Simulation summary

We ran LAK on monoclinic Al4Sb3Bi [Cm] and found that its directional harmonic mean hole mass ⟨1/mh*⟩⁻¹ is 0.198 m0.

When rhombohedral AuAg3 [R-3m] is calculated with GGA-PBEsol, the E_f is -0.02 eV atom⁻¹.

We ran GGA-PBEsol on monoclinic ordered ZnS0.5Se0.5 [Cm] (under biaxial strain of -0.5% in the (100) plane) and found that its longest center-to-vertex distance in the Zn coordination polyhedron is 2.434 Å and its relative change in the (100) interplanar spacing is 0.328 %.

When orthorhombic Ba2ScNbO6 [Pmm2] (under biaxial strain of +2.4% in the (010) plane) is calculated with GGA-PBEsol (remark: doubtful), the directional harmonic mean hole mass ⟨1/mh*⟩⁻¹ is 1.641 m0.

When ZrVSiGe [Pmm2] (at 10 GPa) is calculated with GGA-PBEsol, the DOS within ~0.2 eV of EF is 0.523 states/eV per atom.

We ran GGA-PBE on α-GaPO4 (+1.5% biaxial (0001) strain at constant perpendicular cell length) and found that its calculated E_gap is 4.32 eV. Measurements on unstrained GaPO4 (P3121) find a band gap of 7.1 eV.

When monoclinic ordered Mg0.5Zn0.5O [C2/m] (+3% biaxial (001) strain at constant perpendicular cell length) is calculated with r²SCAN, the directional harmonic mean hole mass ⟨1/mh*⟩⁻¹ is 1.626 m0.

We ran GGA-PBEsol on a freestanding sheet of ZrCl (both in-plane lattice constants changed by +1.6%) and found that its mean nearest-neighbor separation is 2.614 Å, its thickness t measured between outermost atomic centres is 5.745 Å, its shortest Cl nearest-neighbour distance is 2.614 Å and its longest center-to-vertex distance in the Cl coordination polyhedron is 2.614 Å.